{"compound": "Mg2Fe9ZnO16", "space_group": "C222", "method": "r2SCAN", "largest on-site spin moment [μB]": 4.100}
{"compound": "dicalcium silicate", "space_group": "P2₁/c, No. 14", "measured": "bulk modulus = 103 GPa (powder)", "method": "rigid-ion Morse (force field)", "compression modulus [GPa]": 80}
{"compound": "CoCuW₆", "space_group": "Pm-3, No. 200", "method": "PBEsol", "formation enthalpy [eV/atom]": 0.21}
{"compound": "AgZn", "space_group": "P4/mmm, No. 123", "measured": "AgZn (Pm-3m): volume = 15.72 Å³/atom (diffraction)", "method": "LDA", "mean atomic volume [Å^3/atom]": 14.6}
{"compound": "dinickel germanide", "space_group": "P6₃/mmc, No. 194", "method": "LDA", "D(E) averaged from about 0.2 eV below to about 0.2 eV above E_F [states/eV per atom]": 0.637}
{"compound": "Hf₃S₄Se₂", "space_group": "P-3m1, No. 164", "system": "+1% equibiaxial strain in (0001)", "method": "PBE+D3(BJ)", "strain along the (0001) plane normal [%]": -0.401}
{"compound": "GeMnO₆Sr₂", "space_group": "P-3m1, No. 164", "method": "BLYP", "remark": "not the ground state", "largest on-site spin moment [μB]": 2.642}
{"compound": "CoCs₂S₂", "space_group": "Ibam, No. 72", "method": "PBEsol", "magnetic moment per atom [μB/atom]": 0.60}